DFT results

- CO2-III (space group Cmce), at 1 GPa: EV93 theoretical min. direct gap 7.644 eV
- C14H14N4S6 (space group P-1): HSE06+D3(BJ) theoretical min. direct gap 1.276 eV
- lead tin sulfide PbSnS2 (space group No. 38), on the lattice of PbSnSe2: HSE06 theoretical min. direct gap 1.544 eV
- barium strontium rhodium hydride BaSrRhH5 (space group No. 44), -2.4% uniaxial strain along [100]: HSE06 (remark: doubtful: the k-points may have missed a band edge, or a crossing of bands) theoretical min. direct gap 1.278 eV
- sodium beryllium arsenide NaBeAs (space group No. 194), +2% biaxial strain in the (10-10) plane: HSE06 theoretical min. direct gap 1.949 eV
- chalcopyrite cadmium tin diphosphide (space group No. 122), +3% biaxial strain in the (001) plane: MS-B86bl theoretical min. direct gap 0.484 eV; vs experiment: unstrained CdSnP2 (I-42d): band gap = 1.23 eV (77 K, direct, A transition, photoluminescence)
- Cs3RbK2Sb2 (space group P3m1): HSEsol theoretical min. direct gap 0.797 eV
- niobium vanadium sulfide Nb3VS10 (space group No. 6): HSE06 theoretical min. direct gap 1.562 eV
- Ag2GeS3 (space group No. 36), +2.4% biaxial strain in the (100) plane, other dimensions held: GW (G0W0 from r2SCAN) theoretical min. direct gap 1.703 eV; vs experiment: unstrained Ag2GeS3 (Cmc21): smallest direct gap = 2.13 eV (powder, UV-vis diffuse reflectance)
- BaScAgSe3 (space group P21/m), +1.6% biaxial strain in the (001) plane, other dimensions held: TASK theoretical min. direct gap 1.630 eV
- lanthanum yttrium aluminum oxide La4Y3AlO12 (space group No. 2), -1.2% biaxial strain in the (100) plane: HSE06 theoretical min. direct gap 6.064 eV
- C10H20N6NiO8S2 (space group No. 2): DSH theoretical min. direct gap 7.213 eV
- MgCu2TiO4 (space group I-4): HSEsol theoretical min. direct gap 2.029 eV
- magnesium sodium tin sulfide MgNa2SnS4 (space group No. 82): DSH theoretical min. direct gap 4.482 eV
- In2Rb2As2O (space group No. 12): HSE06 theoretical min. direct gap 1.551 eV, median of the energy distribution of optical transitions 4.870 eV
- yttrium scandium oxide YScO4 (space group No. 8), -1% biaxial strain in the (001) plane: DD-r2SCANH theoretical min. direct gap 6.419 eV
- alpha-CF4 (space group C2/c): LC-ωPBE theoretical min. direct gap 17.73 eV
- Cs2UO2Cl4 (caesium uranyl chloride) (space group No. 12), +2.25% biaxial strain in the (001) plane: DD-RSH-CAM theoretical min. direct gap 7.139 eV
- Al2GaInP2SbAs (space group No. 8), -2% biaxial strain in the (010) plane: r2SCAN+rVV10 theoretical min. direct gap 0.465 eV
- Mg2HgZn2Te5 (space group I-4m2): r2SCAN0 theoretical min. direct gap 2.813 eV
- AgAuSnO2 (space group C2/c): LDA (remark: doubtful: it relaxed to a cell whose proportions differ from the given one's by over 8%) theoretical min. direct gap 0.532 eV
- Sr4Li4As3P (space group No. 6), at 1 GPa: HSE03 theoretical min. direct gap 1.548 eV
- TiZr3S4Se4 (space group P3m1), +0.5% uniaxial strain along [1-100]: HSE06+D3 theoretical min. direct gap 1.040 eV, E_strain 0.186 meV/atom, stress along the uniaxial loading direction (positive for tension) 0.601 GPa
- lanthanum copper tin sulfide La3CuSnS7 (space group No. 173): sX-LDA theoretical min. direct gap 2.809 eV